Crystal  Space group  Case  expt.  Theory  Remark  Valence band maximum below the vacuum level [eV]
tetragonal Cd₂S₂SeZn  I4̄m2  (100)-oriented surface, d_slab = 6.1 Å  -  rev-vdW-DF2  -  5.71
rhombohedral cadmium chloride (CdCl₂)  R3̄m  isolated sheet, 1-layer  -  PBEsol+D3  -  7.76
monoclinic AlB₃N₂P₂  Cm  (010)-oriented surface, d_slab = 4.6 Å  -  PBEsol  -  5.34
HgSbSeS2  -  sheet  -  HSE06@PBE  -  6.38
Ba₃GaN₃  -  film, in (0001) orientation,, ~8 Å thick, indexed on the ordered crystal's axes, outermost Ga replaced by Al  -  PBEsol  -  2.95
orthorhombic GeO₄Ti  Cmmm  (010)-oriented surface, d_slab = 9.6 Å  -  LDA  -  7.63
tetragonal Pb₄S₃SnTe₂  I4mm  (010)-oriented surface, d_slab = 6.2 Å  -  optB88-vdW  -  3.94
monoclinic O₈Sn₇Zn  Cm  isolated sheet, 1-layer  -  HSE06@PBE  doubtful  5.98
monoclinic Hg₂SSe  Cm  (010)-oriented surface, d_slab = 6.4 Å  -  PBEsol  -  5.66
rock-salt magnesium telluride  -  (001)-oriented surface, d_slab = 17.9 Å  -  PBE+D3  -  4.92
rhombohedral As₄Ga₅Sb  R3m  (112̄0)-oriented surface, d_slab = 6.1 Å  -  WC  -  4.89
trigonal Ge₂SiSn  P3m1  (112̄0)-oriented surface, hydrogen-terminated film, 6.2 Å thick  -  PBE  -  5.08
cubic indium arsenide (InAs)  Pa3̄  (001)-oriented surface, d_slab = 3.7 Å  InAs (F-43m): ionisation energy 5.31 eV (photothreshold)  PBEsol  -  5.38
triclinic arsenic(III) sulfide (As₂S₃)  P1̄  isolated sheet, 1-layer  -  PBEsol+D3(BJ)  -  5.39
ferroelectric LiNbO3  R3c  (11-20) surface, 7.7 Å film  -  PBE  -  7.01
orthorhombic Al₄GaSb₅  Imm2  (100)-oriented surface, d_slab = 6.5 Å  -  HSE06  -  5.29
rhombohedral boron nitride  -  isolated sheet, N = 4 layers  -  LDA  doubtful  6.14
rhombohedral AlAsInSb  R3m  (112̄0)-oriented surface, d_slab = 8.7 Å  -  r²SCAN  -  5.16
rhombohedral magnesium tin nitride (MgSnN₂)  R3m  (112̄0)-oriented surface, d_slab = 3.4 Å  -  PBE+D3(BJ)  -  5.35
indium antimonide-I  -  (110)-oriented surface, d_slab = 18.2 Å  ionisation energy 4.77 eV (single crystal, (110) face, 300 K, p-type, 5e14 cm-3, photoelectric emission)  r²SCAN  -  4.72
chalcopyrite copper gallium sulfide  -  (110)-oriented surface, d_slab = 7.6 Å  -  PBE  -  5.34
trigonal Ca₂F₆Sr  P3̄m1  (101̄0)-oriented surface, d_slab = 13.6 Å  -  PBEsol  -  7.11
monoclinic zirconium disulfide (ZrS₂)  P2₁/c  (010)-oriented surface, d_slab = 9.5 Å  ZrS2 (P-3m1): ionisation energy 6.9 eV (single crystal, (001) face, photoemission threshold)  PBE  -  4.12
monoclinic MgO₂Zn  Cm  (010)-oriented surface, d_slab = 4.9 Å  -  r²SCAN  -  5.76
orthorhombic C₃Si₂Sn  Imm2  (100)-oriented surface, d_slab = 9.7 Å  -  PBE  -  5.11
zinc-blende aluminum phosphide  -  (110)-oriented surface, d_slab = 9.7 Å  -  LDA  -  5.87
hexagonal CCaFKO₃  P6̄m2  (112̄0)-oriented surface, d_slab = 12.9 Å  -  WC  -  5.46
trigonal CdHgSTe  P3m1  (112̄0)-oriented surface, d_slab = 8.7 Å  -  PBEsol  -  5.49
tetragonal strontium hydride bromide (SrHBr)  P4/nmm  (100)-oriented surface, d_slab = 6.3 Å  -  r²SCAN  -  5.50
orthorhombic AgS₃Ta  Cmcm  (110)-oriented surface, d_slab = 6.5 Å  -  WC  -  5.48
wurtzite beryllium telluride  -  (112̄0)-oriented surface, d_slab = 16.0 Å  -  PBEsol  -  5.25
WSSe  P-3m1  sheet, 3 layers  -  HSE06@PBE  doubtful  5.38